Computed values

crystal; symmetry; case; method; remark; result; experiment
trigonal Nb5HfCN5; P3m1; under an applied pressure of 8 GPa; DFT-LDA; -; density of states within about 0.4 eV of the Fermi level 0.399 states/eV per atom; -
Ti8Al4CN3; P-3m1; -2% biaxial strain in the (0001) plane; r²SCAN; -; "density of states within about 0.4 eV of the Fermi level 0.417 states/eV per atom; energy relative to the unstrained cell 12.02 meV/atom; mean in-plane stress, positive in tension -7.594 GPa"; -
orthorhombic Sn4WTi; Fdd2; +4.5% (001) biaxial strain, out-of-plane dimension fixed; GGA-PBE; -; "density of states within about 0.4 eV of the Fermi level 0.671 states/eV per atom; energy relative to the unstrained cell 56.80 meV/atom; mean in-plane stress, positive in tension 8.087 GPa"; -
trigonal Ge3Ti5C5Sn3; P3m1; -; rSCAN; -; density of states within about 0.4 eV of the Fermi level 0.472 states/eV per atom; -
V2WMoS8; Pmm2; -; PBE+D3(BJ); doubtful; density of states within about 0.4 eV of the Fermi level 0.459 states/eV per atom; -
tetragonal Fe2Sr3O5Br2; I4/mmm; uniaxially strained by +1.5% along [001]; PBE+D3(BJ); -; "density of states within about 0.4 eV of the Fermi level 0.337 states/eV per atom; spin polarisation near the Fermi level -26.16 %; largest spin moment on one atom 3.270 μB; energy relative to the unstrained cell 0.226 meV/atom; uniaxial stress, positive in tension 0.452 GPa"; Fe2Sr3O5Br2 (I4/mmm): ordered moment 4.07 μB (for Fe, at 2 K, by neutron diffraction, on a powder)
monoclinic Sn4S5SeTe2; Cm; -; GGA-PBEsol; doubtful: the average over energy may be far from the value at the Fermi level itself, and can even change the other way; density of states within about 0.4 eV of the Fermi level 0.185 states/eV per atom; -
hexagonal MnAg6O4; P63mc; -; GGA-PBEsol; doubtful; density of states within about 0.4 eV of the Fermi level 0.209 states/eV per atom; -
γ-iron orthosilicate; Fd-3m; -; GGA-PBE; -; "density of states within about 0.4 eV of the Fermi level 0.420 states/eV per atom; spin polarisation near the Fermi level -99.98 %; largest spin moment on one atom 3.441 μB"; Fe2SiO4 (Pnma): ordered moment 4 μB (for Fe, 4.2 K, Fe I site)
IrAgO3; Fd-3m; -; DFT-LDA; -; density of states within about 0.4 eV of the Fermi level 0.680 states/eV per atom; -
hexagonal Nb5C6; P63/mcm; -; DFT-LDA; -; density of states within about 0.4 eV of the Fermi level 0.330 states/eV per atom; -
CuMnV2Te7; C2; -; GGA-PBEsol; -; "density of states within about 0.4 eV of the Fermi level 0.653 states/eV per atom; spin polarisation near the Fermi level 3.41 %; largest spin moment on one atom 3.330 μB"; -
tetragonal WHf3O8; P-4m2; -; GGA-PBE; -; density of states within about 0.4 eV of the Fermi level 0.318 states/eV per atom; -
hexagonal Pb3CuZr5; P63/mcm; under an applied pressure of 0.5 GPa; r²SCAN+SOC; -; density of states within about 0.4 eV of the Fermi level 0.732 states/eV per atom; -
orthorhombic SnHfSe4; Imma; -; AM05; -; density of states within about 0.4 eV of the Fermi level 0.281 states/eV per atom; -
trigonal VTi3S5Se3; P3m1; -; GGA-PBE; -; "density of states within about 0.4 eV of the Fermi level 0.399 states/eV per atom; spin polarisation near the Fermi level -4.85 %; largest spin moment on one atom 1.069 μB"; -
monoclinic Mo5W3N8; Cm; (001) in-plane biaxial strain of +2%; r²SCAN; -; "density of states within about 0.4 eV of the Fermi level 0.332 states/eV per atom; energy relative to the unstrained cell 13.78 meV/atom; mean in-plane stress, positive in tension 10.65 GPa"; -
orthorhombic ReTaSi; Ima2; (100) in-plane biaxial strain of +0.5%; r²SCAN; -; "density of states within about 0.4 eV of the Fermi level 0.419 states/eV per atom; energy relative to the unstrained cell 0.913 meV/atom; mean in-plane stress, positive in tension 1.779 GPa"; -
hexagonal vanadium diboride (VB2); P63/mmc; -; DFT-LDA; -; density of states within about 0.4 eV of the Fermi level 0.236 states/eV per atom; -
orthorhombic ScB7N8; Imm2; -; vdW-DF; doubtful; density of states within about 0.4 eV of the Fermi level 0.087 states/eV per atom; -
hexagonal Co6AlP4; P-6m2; -; r²SCAN; -; density of states within about 0.4 eV of the Fermi level 0.580 states/eV per atom; -
PtSi5C5Sn; P3m1; +2.4% uniaxial strain along [1-100]; r²SCAN; -; density of states within about 0.4 eV of the Fermi level 0.111 states/eV per atom; -
PdS2; Pbca; -1% biaxial strain in the (001) plane; vdW-DF-cx; doubtful; density of states within about 0.4 eV of the Fermi level 0.173 states/eV per atom; -
SbGaPAs; Pm; -; GGA-PBE; -; density of states within about 0.4 eV of the Fermi level 0.201 states/eV per atom; -
trigonal Ta5Ti3C4; P3m1; -; SCAN; -; density of states within about 0.4 eV of the Fermi level 0.605 states/eV per atom; -
GeBiGa3Te7; P3m1; -; rev-vdW-DF2; -; density of states within about 0.4 eV of the Fermi level 0.366 states/eV per atom; -
Ge7Sn5; R3; -; MS2; -; density of states within about 0.4 eV of the Fermi level 0.066 states/eV per atom; -
monoclinic Si2CGe; Cm; (010) in-plane biaxial strain of +2.4%; GFN1-xTB (tight binding); -; density of states within about 0.4 eV of the Fermi level 0.204 states/eV per atom; -
hexagonal WHfN2; P-6; (0001) in-plane biaxial strain of +2.25%; GGA-PBEsol; -; "density of states within about 0.4 eV of the Fermi level 0.165 states/eV per atom; energy relative to the unstrained cell 22.32 meV/atom; mean in-plane stress, positive in tension 13.66 GPa"; -
Ca4Mg7Zn; Amm2; +1% biaxial strain in the (001) plane; GGA-PBEsol; -; "density of states within about 0.4 eV of the Fermi level 0.667 states/eV per atom; mean in-plane stress, positive in tension 0.640 GPa"; -
trigonal Al2Ta5TiC4; P3m1; -; GGA-PBEsol; -; density of states within about 0.4 eV of the Fermi level 0.274 states/eV per atom; -
orthorhombic TiWO4; Pmn21; under an applied pressure of 6 GPa; r²SCAN; -; density of states within about 0.4 eV of the Fermi level 0.396 states/eV per atom; -